According to HSE06@PBE, an isolated sheet of PbBrI (space group R3m, #160) (3 layers) (remark: doubtful) has an ionization potential of 6.68 eV.
At the r²SCAN level, Ti3Zr2N5 (space group C2/m, #12) shows a density of states within about 0.4 eV of the Fermi energy of 0.402 states/eV per atom.
At the GGA-PBE level, a (10-10)-oriented α-NaS surface (4.4 Å film) shows a mean NN distance of 2.438 Å, a film thickness t from the outermost nuclear positions of 2.390 Å and a shortest interatomic distance d_min of 2.154 Å.
At the LDA level, PdSi (space group P4/nmm, #129) shows a density of states within about 0.2 eV of the Fermi energy of 0.248 states/eV per atom and a mean Fermi speed of 7.121 10⁵ m/s.
At the GGA-PBEsol level, a (001)-oriented TiCr2S4 surface (space group C2/m, #12) (5.3 Å film) shows a WF of 4.87 eV.
According to GGA-PBEsol, a neutral W-site vacancy (V_W) in MoWCSi (space group P3m1, #156) (36-atom cell) has a density of states within about 0.4 eV of the Fermi energy of 0.542 states/eV per atom.
According to GGA-PBEsol, MgZnO2 (space group P-6m2) has a unit-cell parameter a of 3.475 Å and a unit cell dimension c of 4.281 Å.
According to GGA-PBEsol, Sn4Se7S (space group R3m, #160) has a calculated E_g of 0.18 eV.
According to r²SCAN, a neutral Ag vacancy in LaAgSb2 (space group P4/nmm) (32-atom cell, from the pure elements) has a defect formation enthalpy ΔH_f of 0.90 eV.
At the GGA-PBEsol level, a (010)-oriented Cu3Ni surface (space group C2/m, #12) (6.3 Å film) shows a WF of 4.57 eV.
At the LDA level, a (110)-oriented rock-salt AlN surface (10.0 Å film) shows an ionization potential of 4.77 eV. Experiment gives AlN (P63mc) an ionisation energy of 9.5 eV (air-exposed epitaxial film, unchanged after sputter and anneal, synchrotron ARUPS).
According to HSE06@PBE, Ga on the C site (Ga_C) (site 1 of 2) in SnC3O8 (space group C2, #5) (1 in 6) has a calculated widest band gap in the vicinity of the Fermi level of 2.291 eV, a calculated gap between the highest occupied and lowest unoccupied levels of 1.052 eV, a M_tot per cell of 1 μB and a largest on-site spin moment of 0.223 μB.
According to PW91, Cs6YSc2As3Se3 (space group P-62m) (remark: doubtful: it includes the strain energy of another functional's geometry) has a formation energy of -0.81 eV atom⁻¹.
At the PBE0@PBE level, an isolated sheet of Hf3Se2S3Te shows an E_vac − E_CBM of 4.24 eV.
According to PBE+D3(BJ), an isolated sheet of HfS3 (space group P2_1/m, #11) (1 layer) has a cleavage energy of 0.41 J/m².
At the GGA-PBEsol level, an isolated sheet of W2MoTe6 shows a calculated E_g of 1.19 eV.
According to LDA, the (10-10) surface of NiZnSn2 (space group P-3m1) (11.0 Å film) has a specific surface energy of 1.02 J/m².
According to GGA-PBE, a neutral Ga vacancy (site 5 of 6) in Ga6PAs3Sb2 (space group Pmm2) (24-atom cell, from the pure elements) has a defect formation enthalpy ΔH_f of 2.24 eV.
According to r²SCAN, Sc3BIn (space group R-3m) has an atomic volume of 20.6 Å^3/atom. When Sc3BIn (Pm-3m) is measured, the volume is 18.96 Å³/atom (diffraction).
According to GGA-PBE, a neutral N-site vacancy (V_N) (next to 6 Mo) in Mo3WN4 (space group P-6m2, #187) (32-atom cell, from the pure elements) has a defect formation enthalpy ΔH_f of 1.31 eV.
According to r²SCAN, a (010)-oriented Cu3In2ScO6 surface (space group C2/m, #12) (9.8 Å film) has a specific surface energy of 1.06 J/m².
At the GGA-PBE level, VTiO4 (space group Cmmm, #65) shows a density of states within about 0.4 eV of the Fermi energy of 0.432 states/eV per atom, a spin polarisation of the electronic states near the Fermi level of 92.92 % and a largest on-site spin moment of 0.952 μB.
According to GGA-PBE, a neutral Ti vacancy in TiWAl4 (space group Amm2) (36-atom cell) has a mean outward relaxation of the nearest neighbours around the defect of -0.039 Å and a displacement d_max of the most displaced host atom of 0.129 Å.
According to GGA-PBE, ZrHfC2 (space group R-3m, #166) has an atomic volume of 12.8 Å^3/atom.